{"formula": "Sc2O2Se", "sg": "P-3m1", "xc": "r²SCAN", "E_form [eV/atom]": -3.22}
{"formula": "Ba2MgSi2O7", "sg": "C2/c", "xc": "r²SCAN", "E_form [eV/atom]": -3.22}
{"formula": "hafnium triselenide", "sg": "P2_1/m, no. 11", "xc": "HSE06+D3", "E_form [eV/atom]": -1.21}
{"formula": "β-TiPt", "xc": "r²SCAN", "E_form [eV/atom]": -0.84}
{"formula": "Nb2MoCN2", "sg": "Amm2, no. 38", "xc": "r²SCAN", "E_form [eV/atom]": -0.84}
{"formula": "Li5Ir2AlSi2", "sg": "R-3m", "xc": "r²SCAN", "E_form [eV/atom]": -0.44}
{"formula": "alpha-lithium gallium oxide", "xc": "r²SCAN", "E_form [eV/atom]": -2.18}
{"formula": "lithium barium lanthanum chloride LiBaLaCl6", "sg": "P3, no. 143", "xc": "r2SCAN+rVV10", "E_form [eV/atom]": -2.73}
{"formula": "RbH2I2Br", "sg": "Cm, no. 8", "xc": "r2SCAN+rVV10", "E_form [eV/atom]": -0.65}
{"formula": "intermetallic Li2CuAl", "sg": "P4_2/mmc, no. 131", "xc": "r2SCAN+rVV10", "E_form [eV/atom]": -0.10}
{"formula": "lutetium nickel silicide LuNiSi3", "sg": "Cmmm, no. 65", "xc": "r²SCAN", "E_form [eV/atom]": -0.67}
{"formula": "In4SiS4", "sg": "I-4", "xc": "r2SCAN+rVV10", "E_form [eV/atom]": -0.55}
{"formula": "CaPbCl4", "sg": "P4/mmm", "xc": "r2SCAN+rVV10", "E_form [eV/atom]": -2.10}
{"formula": "lithium zinc oxide Li4ZnO3", "sg": "C2, no. 5", "xc": "r²SCAN", "E_form [eV/atom]": -1.89}
{"formula": "zinc silicon phosphide", "sg": "Pna2_1, no. 33", "xc": "r²SCAN", "E_form [eV/atom]": -0.40, "observed": "ZnSiP2 (I-42d): formation enthalpy -123.9 kJ/mol"}
{"formula": "ScHICl", "sg": "Cmc2_1, no. 36", "xc": "HSE06+D3", "E_form [eV/atom]": -1.51}
{"formula": "intermetallic YNb2Rh2", "sg": "I4/mmm, no. 139", "xc": "PBEsol", "E_form [eV/atom]": -0.44}
{"formula": "Ca2N", "sg": "Fd-3m", "xc": "r²SCAN", "E_form [eV/atom]": -0.88}
{"formula": "Sm2CuCoO6", "sg": "R-3", "xc": "r²SCAN", "E_form [eV/atom]": -2.40}
{"formula": "Cs2SnICl5", "sg": "I4mm, no. 107", "xc": "r2SCAN+rVV10", "E_form [eV/atom]": -1.73}
{"formula": "ZnPtF6", "sg": "R-3", "xc": "r²SCAN", "E_form [eV/atom]": -1.96}
{"formula": "lithium thallium oxide LiTlO2", "sg": "R-3m, no. 166", "xc": "r²SCAN", "E_form [eV/atom]": -1.23}
{"formula": "NH4InBr2", "sg": "P-4m2", "xc": "r2SCAN+rVV10", "E_form [eV/atom]": -0.62}
{"formula": "HfMo2", "sg": "Fd-3m", "xc": "r²SCAN", "E_form [eV/atom]": -0.17, "observed": "formation enthalpy -19.2 kJ/mol (powder, high-temperature direct synthesis calorimetry)"}